DFT results

compound & symmetry & system & measured & method & remark & result \\
\hline
C$_2$PbSi$_2$Sn & Imm2 & - & - & PET-OMAD-S (machine-learned potential) & without LO-TO splitting & ω$_{max}$(Γ) 872 1/cm \\
iridium ruthenium platinum silicide (Ir2RuPtSi8) & Pmm2 & - & - & PBEsol & - & theoretical E$_g$ 0.00 eV \\
AlHf$_2$Ni$_2$ & P4/mbm & under biaxial strain of -0.8% in the (001) plane & - & PBEsol & - & density of states within about 0.2 eV of the Fermi energy 0.700 states/eV per atom \\
CGe$_2$PbZr$_2$ & I$\bar{4}$m2 & using the SnZr$_2$CGe$_2$ cell parameters & - & PBEsol & doubtful & density of states within about 0.2 eV of the Fermi energy 0.414 states/eV per atom \\
In3Ga3N4As2 & Cm & +3% biaxial strain in the (001) plane, other dimensions held & - & PBEsol & - & density of states within about 0.4 eV of the Fermi energy 0.092 states/eV per atom; average in-plane stress (σ$_{xx}$ + σ$_{yy}$)/2 (tensile > 0) 4.093 GPa \\
BiInTe & P3m1 & - & - & PET-OMAD-S (machine-learned potential) & - & C$_{44}$ 4.70 GPa \\
layered hexagonal AlN & P63/mmc & - & AlN (P63mc): bulk modulus 200 GPa (polycrystal, ultrasonic) & PET-OMat-S (machine-learned potential) & - & bulk elastic modulus 200 GPa \\
CSnTi$_2$ MAX phase & - & +2.25% [11$\bar{2}$0]/[1$\bar{1}$00] shear strain & - & PBEsol & doubtful: the k-mesh, or the interpolation on it, may be too coarse & density of states within about 0.2 eV of the Fermi energy 0.474 states/eV per atom \\
InN$_4$Sc$_3$ & C2/m & 38% unlike-species pairs, C2/m ordering & - & PET-MAD-S 1.6 (machine-learned potential) & - & energy measured from that of the C2/m ordering with an unlike-pair fraction of 46% -1.410 meV atom⁻¹ \\
CrGeTe$_3$ & - & freestanding sheet, both in-plane lattice constants changed by -2.4% & - & r2SCAN & - & ionisation energy 4.67 eV \\
CoHg$_2$MgO$_4$ & Cm & using the MgCd$_2$CoO$_4$ cell parameters & - & HSEsol & - & net magnetic moment μ 0.00 μB per atom \\
NbRu$_3$Ta$_2$ & P4/mmm & under biaxial strain of -2% in the (001) plane & - & PET-OMAD-S (machine-learned potential) & - & average volume per atom 15.3 Å^3/atom \\
O$_3$PbZr & Amm2 & under biaxial strain of +2% in the (001) plane & - & PBE & - & E(ε) − E(0) 8.647 meV atom⁻¹; average in-plane stress (σ$_{xx}$ + σ$_{yy}$)/2 (tensile > 0) 4.732 GPa \\
double perovskite Ca$_2$O$_6$SiTi & - & - & - & PW91 & - & theoretical min. direct gap 2.409 eV \\
InScAsCl & R3m & - & - & r²SCAN+rVV10 & without LO-TO splitting & ω$_{max}$(Γ) 376 1/cm \\
In2AlN3 & I-4m2 & - & - & r2SCAN & - & theoretical min. direct gap 0.769 eV \\
Fe$_3$Mn & Pm$\bar{3}$m & - & - & PBE & doubtful & lowest optical phonon frequency at Γ (imaginary shown as negative) 153.5 1/cm \\
ClNZr & R$\bar{3}$m & (0001)-plane biaxial strain: -4.5%, cell clamped out of plane & - & LDA & - & hole effective mass (harmonic mean over directions) 0.616 m0; E(ε) − E(0) 65.82 meV atom⁻¹; average in-plane stress (σ$_{xx}$ + σ$_{yy}$)/2 (tensile > 0) -15.73 GPa \\
MoVC2 & Pmma & - & - & PET-MAD-S 1.6 (machine-learned potential) & - & arithmetic mean of the Voigt and Reuss shear moduli 214.6 GPa; isotropic Young's modulus in the Voigt–Reuss–Hill (VRH) scheme 505.7 GPa \\
Al$_2$GaInSb$_4$ & P1 & 50% unlike-species pairs, P1 ordering & - & r2SCAN & - & formation energy from the elements -0.23 eV/atom \\
NbSe$_6$Te$_2$W$_3$ & Pm & +1.6% uniaxial deformation along [010] & - & WC & - & theoretical E$_g$ 0.00 eV \\
Ba$_2$CeO$_6$Ru & Fm$\bar{3}$m & - & - & SevenNet-0 (machine-learned potential) & - & lowest optical phonon frequency at Γ (imaginary shown as negative) 37.48 1/cm \\
PtS$_4$V & P2/m & external pressure of 6 GPa & - & PBE & - & net magnetic moment μ 0.19 μB per atom \\
Mg6Zn2AlN & P4/mmm & - & - & PET-OMat-S (machine-learned potential) & - & arithmetic mean of the Voigt and Reuss shear moduli 10.10 GPa; isotropic Young's modulus in the Voigt–Reuss–Hill (VRH) scheme 27.71 GPa; C$_{11}$ 83.20 GPa; C$_{12}$ 9.48 GPa; C$_{13}$ 10.88 GPa; C$_{33}$ 96.55 GPa \\